At the r²SCAN level, the (12-31) face of SnGe4O9 (No. 150) (remark: perhaps lowered by a distortion) shows a surface energy of 0.74 J/m2.
At the r²SCAN level, Mg2VN3 (No. 15) shows a net moment of 0.00 μB/atom.
At the r²SCAN level, the (101) surface of Cu3Mo2O9 (Pnma) shows a surface energy of 0.35 J/m2.
At the HSE level, CdZn2Te2Se (No. 36) shows a computed least direct gap of 2.01 eV and a computed band gap with spin-orbit coupling of 1.77 eV.
At the r²SCAN level, Cu2MgIn2S5 (No. 122) shows a computed band gap of 0.75 eV.
At the r²SCAN level, the (301) face of La2BeGa2O7 (No. 113) (remark: perhaps lowered by a distortion) shows a surface energy of 1.25 J/m2.
At the r2SCAN+rVV10 level, RhAu7 (No. 225) shows a bulk modulus of 177 GPa.
According to HSE, ThOSe (P4/nmm) has a computed least direct gap of 1.55 eV. Experimentally, it has a band gap of 1.65 eV (single crystal, single-crystal optical absorption).
At the r²SCAN level, the (0001) face of Ni5CuSi3 (No. 193) (spin-paired calculation) (remark: perhaps lowered by a distortion) shows a surface energy of 1.74 J/m2.
According to r²SCAN, LaPr3Co8P8 (No. 123) has a volume of 15.5 Å³/atom.
At the r²SCAN level, the (130) surface of Pd5GaAl2 (Cmmm) shows a work function of 4.29 eV.
According to r2SCAN+rVV10, zincblende CdS (No. 216) has a computed band gap of 1.51 eV. In experiments on it, the band gap is 2.4 eV (sphalerite).